Computed values

layered perovskite Nd2Ti2O7
functional: r²SCAN+rVV10
cell volume per atom: 12.3 Å³ per atom
expt.: volume 12.25 Å³/atom (diffraction)